Calculations on fluorite-type PtGa₂ (Fm3̄m) (uniaxially strained by +1% along [001]) with HSE06 yield a volume of 17.5 Å³ per atom. Experiment gives unstrained PtGa2 (Fm-3m) a volume of 17.21 Å³/atom (diffraction).

Calculations on B2 LaIn with PET-OMAD-S (machine-learned potential) yield a volume of 29.3 Å³ per atom.

With LDA, we obtain for trigonal InGaSSe (P3m1) a volume of 24.2 Å³ per atom.

With HISS, we obtain for orthorhombic SnSi₂O₆ (Ima2) a volume of 15.6 Å³ per atom.

With PET-MAD-S 1.6 (machine-learned potential), we obtain for tetragonal YZrZn₂ (P4/mmm) a volume of 20.4 Å³ per atom.

Calculations on orthorhombic NbInGa (Cmcm) with r²SCAN yield a volume of 18.4 Å³ per atom.

Calculations on tetragonal Al₃NAs₂ (I4̄m2) (+4.5% (001) biaxial strain) with PBEsol yield a volume of 18.2 Å³ per atom.

Calculations on YCu4Al2 (I4/mmm) with r²SCAN yield a volume of 14.7 Å³ per atom.

Calculations on orthorhombic Ti₂VMoN₂ (Imm2) with r²SCAN yield a volume of 11.9 Å³ per atom.

Calculations on monoclinic Ca₂Ni₂Ga (C2/m) with HSE06 yield a volume of 19.8 Å³ per atom.

Calculations on tetragonal B₂NP (P4̄m2) (-2% (001) biaxial strain) with r²SCAN yield a volume of 8.4 Å³ per atom.

With LDA, we obtain for MgNiP (P4/nmm) a volume of 13.5 Å³ per atom.

Calculations on cubic Be₃HgTe₄ (P4̄3m) (+3% (110) biaxial strain) with PET-OMAD-S (machine-learned potential) yield a volume of 26.0 Å³ per atom.

With PET-OMAD-S+D3(BJ) (machine-learned potential), we obtain for KLiMgTe2 (P3m1) a volume of 28.7 Å³ per atom.

With LDA, we obtain for tetragonal Mo₂GeSi₃ (P4/mmm) a volume of 13.4 Å³ per atom.

With PBEsol, we obtain for tetragonal Rb₂Ca₂PAs (P4mm) a volume of 33.0 Å³ per atom.

Calculations on monoclinic RbLiCd₃O₄ (Cm) with PBEsol yield a volume of 15.3 Å³ per atom.

With PET-OMAD-S (machine-learned potential), we obtain for monoclinic Ag₂GeS₃ (Cc) (-1% (010) biaxial strain) a volume of 21.2 Å³ per atom. When unstrained Ag2GeS3 (Cmc21) is measured, the volume is 22.06 Å³/atom (diffraction).

Calculations on tetragonal Ta₅Rh (P4/mmm) (-2% (001) biaxial strain) with HSE06 yield a volume of 17.0 Å³ per atom.

Calculations on AlCdPt2In2 (P-4m2) with PBEsol yield a volume of 20.4 Å³ per atom.

Calculations on orthorhombic Ga₃NP₂ (Imm2) (+0.8% (001) biaxial strain) with r²SCAN yield a volume of 17.0 Å³ per atom.

With MACE-MPA-0 (machine-learned potential), we obtain for hexagonal aluminium diboride (AlB₂) (P6/mmm) (uniaxially strained by +1% along [0001]) a volume of 8.4 Å³ per atom.

Calculations on monoclinic Mg₂CdHgZn₂Te₆ (P2) (-1.2% (001) biaxial strain) with r²SCAN yield a volume of 28.7 Å³ per atom.

Calculations on cubic KCs₂P (Fm3̄m) with PBEsol yield a volume of 36.9 Å³ per atom.